compound & symmetry & case & theory & remark & max. atomic spin moment ms [μ_B] & measured \\
\hline
In2PbFeCl6 & R-3, #148 & - & HSE06 & - & 3.645 & - \\
Ba3CoV2O9 & P-3m1 & on the lattice of Ba3CoNb2O9 & HSE06 & - & 2.742 & - \\
CrTlOCl4 & C2 & on the lattice of MoTlOCl4 & r2SCAN+rVV10 & - & 1.245 & - \\
CaMn3SiGe3O12 & R-3, #148 & - & r²SCAN & not the ground state & 4.354 & - \\
SrCuMn2F8 & Cmmm, #65 & - & PBEsol & - & 4.333 & - \\
CrRh2Ge & I4/mmm, #139 & - & LDA & - & 2.129 & - \\
Cd2CoHgTe4 & Pmm2 & - & HSE06 & - & 2.516 & - \\
CuV2O6 & P-1, #2 & - & PBEsol+U & - & 0.677 & ordered moment 0.72 μB (triclinic, for Cu, 0 K, powder neutron diffraction with NMR extrapolation) \\
VNbO4 & Cmm2, #35 & spins 120° spiral & HSE06 & - & 1.787 & - \\
α-oxygen (O) & - & at 3 GPa & HISS & - & 0.660 & - \\
Co2PtSiO4 & Fmm2, #42 & - & PBEsol & doubtful: it relaxed to a cell whose proportions differ from the given one's by over 8% & 2.323 & - \\
InMnVF6 & P312, #149 & -2.4% uniaxial strain along [11-20] & PBEsol+U & - & 4.679 & - \\